First-principles data

Calculations on rhombohedral KHTa2O6 [R3, rhombohedral] with PBE0@PBE yield a calculated band gap of 6.21 eV.

With GLLB-SC, we obtain for TiO2 [P3121] a calculated band gap of 5.86 eV. Experiment gives TiO2 (phase not stated) a band gap of 3.0 eV (298 K).

Calculations on rhombohedral LiInPI [R3m, rhombohedral] (at a pressure of 0.5 GPa) with DFT (PBEsol) yield a calculated band gap of 0.58 eV.

With DFT (PBE), we obtain for HgZnSeTe [R3m] (+2% uniaxial strain along [11-20], other dimensions held) a calculated band gap of 0.00 eV.

With r²SCAN+rVV10, we obtain for WMoS2Se2 [P3m1] a calculated band gap of 0.72 eV. When WMoS2Se2 (alloy, P63/mmc) is measured, the optical gap is 1.74 eV (nanostructure, UV-Vis absorbance).

Calculations on hexagonal chromium nitride (CrN) [P-6m2, hexagonal] with DFT (PBE) yield a calculated band gap of 0.00 eV.

With DFT (PBEsol), we obtain for cubic NbMo [Pm-3m, cubic] (at the lattice parameters of WMo) a calculated band gap of 0.00 eV.

Calculations on a two-dimensional structure of TiPtS2Se2 (at the lattice parameters of SnPtS2Se2) with WC yield a calculated band gap of 0.51 eV.

Calculations on trigonal ordered Mg0.25Cd0.25Zn0.5S [P3m1, trigonal] (biaxial ε∥ = +1%, (0001) plane) with DFT-LDA yield a calculated band gap of 1.65 eV.

With LAK, we obtain for orthorhombic TaNb2C3 [Immm, orthorhombic] (-1.5% axial strain in the [001] direction) a calculated band gap of 0.00 eV.

Calculations on monoclinic In3BN4 [Pm, monoclinic] with optB86b-vdW yield a calculated band gap of 0.15 eV.

With PBE0@PBE, we obtain for trigonal ordered W0.5Mo0.5S1.5Se0.5 [P3m1, trigonal] (biaxial ε∥ = -1%, (0001) plane) a calculated band gap of 1.89 eV.